Within r2SCAN, ScZrN (space group P3m1, #156) is found to have an energy of formation of -1.36 eV/atom. LaAsO4 (space group I4_1/a, #88) was studied in HSE06, where its lattice constant a equals 5.182 Å, its lattice constant c equals 11.87 Å, its density equals 5.791 g/cm³, its mean distance to the nearest neighbour equals 1.826 Å and its mean distance from La to its 8 nearest neighbours equals 2.524 Å. Experimentally, it has a = 5.169 Å (X-ray diffraction). Within r2SCAN, Mo4Pt3Ir (space group Cmm2, #35) is found to have an energy of formation of -0.36 eV/atom. AgNi4Sn (space group F-43m) was studied in MACE-MPA-0 (machine-learned potential), where its bulk modulus equals 134 GPa. Ga5P3AsSb (space group R3m) was studied in r2SCAN0, where its volume equals 22.1 Å³/atom. Within PBEsol, Ge5Sn3 (space group R3m) (remark: without LO-TO splitting) is found to have a top optical phonon of 252 cm-1. Within DD-r2SCANH, K3Ag3Bi2 (space group R-3m, #166) is found to have a theoretical band gap of 1.76 eV. Mg6Se5O (space group P31m, #157) was studied in r2SCAN (remark: doubtful), where its hole mass (harmonic mean over directions) equals 0.677 m_e. Within PET-MAD-S 1.6 (machine-learned potential), MoP2 (space group Cmc21) (-2% biaxial strain in the (100) plane) (remark: without LO-TO splitting) is found to have a top optical phonon of 515 cm-1. Within HSE06, Nb2Ni4Al3Ge3 (space group I4/mmm, #139) is found to have a density of states within about 0.4 eV of the Fermi level of 0.213 states/eV per atom. CdZn3Se4 (space group R3m, #160) (-2.4% biaxial strain in the (11-20) plane) was studied in PBEsol, where its energy relative to the unstrained cell equals 9.244 meV/atom and its mean in-plane stress, positive in tension equals -2.598 GPa. Within HSE06, Sr2ScNbO6 (space group R-3, #148) is found to have a volume of 13.0 Å³/atom. Within PET-OMAD-S (machine-learned potential), Sr6Se3TeS2 (space group C2/m, #12) (remark: without LO-TO splitting) is found to have a top optical phonon of 203 cm-1. Within HSE06, Ga2BP3 (space group P3m1) (+1.2% uniaxial strain along [0001]) is found to have a theoretical smallest direct gap of 1.761 eV. TiSnTaSe6 (space group P3m1) (-2% biaxial strain in the (10-10) plane) was studied in r2SCAN+D3(BJ) (remark: without LO-TO splitting), where its top optical phonon equals 307 cm-1. Within PET-MAD-S 1.6 (machine-learned potential), A15 V3Au (space group Pm-3n) (+1.6% biaxial strain in the (110) plane) is found to have an energy relative to the unstrained cell of 5.133 meV/atom and a mean in-plane stress, positive in tension of 3.606 GPa. Within HSE06, HfSH2 (space group R3m, #160) is found to have an energy of formation of -0.98 eV/atom. Within GLLB-SC, BiSbO3 (space group Pna2_1, #33) is found to have a theoretical smallest direct gap of 4.232 eV. Within PBEsol, MgZn2SeTe2 (space group P3m1, #156) is found to have a theoretical smallest direct gap of 0.506 eV. Within r2SCAN, Sr2ZnWO6 (space group I4/m) is found to have an energy of formation of -2.71 eV/atom. Within HSEsol, Rb2BeO2 (space group I4/mmm, #139) (on the lattice of K2BeO2) is found to have a theoretical band gap of 4.40 eV. β-Bi2Ti4O11 (-1% uniaxial strain along [010]) was studied in r2SCAN, where its theoretical smallest direct gap equals 2.970 eV. LaCoGe (space group P4/nmm, #129) was studied in r2SCAN, where its lattice constant a equals 4.337 Å, its lattice constant c equals 6.737 Å, its density equals 7.090 g/cm³, its mean distance to the nearest neighbour equals 2.651 Å and its mean distance from Co to its 4 nearest neighbours equals 2.485 Å. Measurements on LaCoGe (P4/nmm) find a = 4.194, c = 7.028 Å (diffraction). Within PBEsol, MgNi2Ga (space group P4/mmm, #123) is found to have a lowest optical phonon at the zone centre (negative if imaginary) of 142.9 cm⁻¹. Within HSE06, Ag2ZnBr4 (space group I-4) is found to have a mean electron mass of 0.31 m_e. Ga2At3 (space group I41/amd) (-1.5% biaxial strain in the (110) plane) was studied in HSE06, where its theoretical band gap equals 0.00 eV. Bi2S2Se (space group Immm, #71) was studied in LDA, where its energy of formation equals -0.36 eV/atom. Within PBEsol, MnCoIrSn (space group Pmmm, #47) is found to have a Poisson's ratio (Hill average) of 0.336, a longitudinal speed of sound in a polycrystal of 4.828 km/s, a transverse speed of sound in a polycrystal of 2.400 km/s and an elastic Debye temperature of 331.2 K. Ag2In2SeS3 (space group C2, #5) (+1.5% biaxial strain in the (001) plane) was studied in LDA (remark: doubtful: the gap is so narrow that the bands may be crossed or inverted), where its theoretical band gap equals 0.02 eV. Within SCAN, NaAg3SiSe4 (space group P-43m, #215) (on the lattice of NaAg3TiSe4) is found to have a theoretical band gap of 0.69 eV. AlAsSiSe (space group P3m1) was studied in r2SCAN+D3(BJ), where its lattice constant a equals 3.711 Å, its density equals 3.637 g/cm³ and its mean distance to the nearest neighbour equals 2.408 Å. LaZnSn2 (space group P4/nmm, #129) was studied in HISS, where its elastic constant C33 equals 77.50 GPa, its elastic constant C44 equals 41.37 GPa, its Poisson's ratio (Hill average) equals 0.240, its longitudinal speed of sound in a polycrystal equals 3.985 km/s, its transverse speed of sound in a polycrystal equals 2.332 km/s and its elastic Debye temperature equals 260.7 K.